First-principles data

Task: estimate the DFT (PBEsol) result for Zn3WN4 [Pm].
Answer: total energy with respect to the Pmn21-ordered phase 177.2 meV atom⁻¹

Task: estimate the optB86b-vdW result for ReMo₃S₅Se₃ [Pm, no. 6] (ε_biax = -0.75% in the (001) plane).
Answer: calculated bandgap energy 0.00 eV

Q: What does DFT (PBEsol) give for In₂Cu [P3̄m1, no. 164]?
A: The cell volume per atom is 20.0 Å3/atom.

Q: What does PBE+D4 give for an ultrathin sheet of ZnCaCl₄ (in-plane strain: +3%, biaxial)?
A: The electron affinity is 4.07 eV.

Q: What does r2SCAN meta-GGA give for a sheet of GeSb2Se2Te2?
A: The calculated minimum direct band gap is 1.048 eV.

Q: What does PET-MAD-S 1.6 (machine-learned potential) give for TiSi₂ [Fm3̄m, no. 225]?
A: The cell volume per atom is 17.2 Å3/atom.
Measurements on TiSi2 (Fddd) find a volume of 14.14 Å³/atom (diffraction).

Task: estimate the r2SCAN meta-GGA result for Ga₂InP₃ [Cm, no. 8] (ε = +2.25% along [100], all other strain components zero).
Answer: calculated bandgap energy 1.46 eV

Q: What does DFT (PBE) give for an ultrathin sheet of TaAlSe₂Te₂ (uniaxial Δa/a0 = -1.5%, with a the shortest lattice vector)?
A: The average DOS within approximately ±0.2 eV of the Fermi level is 0.229 states/eV per atom and the in-plane uniaxial stress (+ tensile, − compressive) is -0.643 N/m.

Task: estimate the LAK result for NiPt₂IrSi₄ [Pm, no. 6].
Answer: average DOS within approximately ±0.2 eV of the Fermi level 0.228 states/eV per atom

Task: estimate the DFT-LDA result for Ba₂AsSbS₆ [Fm3̄m, no. 225].
Answer: cell volume per atom 23.4 Å3/atom

Task: estimate the PET-OMAD-S (machine-learned potential) result for SnPbSeTe [P21/m] (+2.4% biaxial strain in the (100) plane, other dimensions held).
Answer: E_strained − E_unstrained 9.807 meV atom⁻¹ and average in-plane normal stress (+ tensile, − compressive) 1.917 GPa

Task: estimate the PW91 result for InSc₅N₆ [Cmmm, no. 65].
Answer: calculated bandgap energy 0.41 eV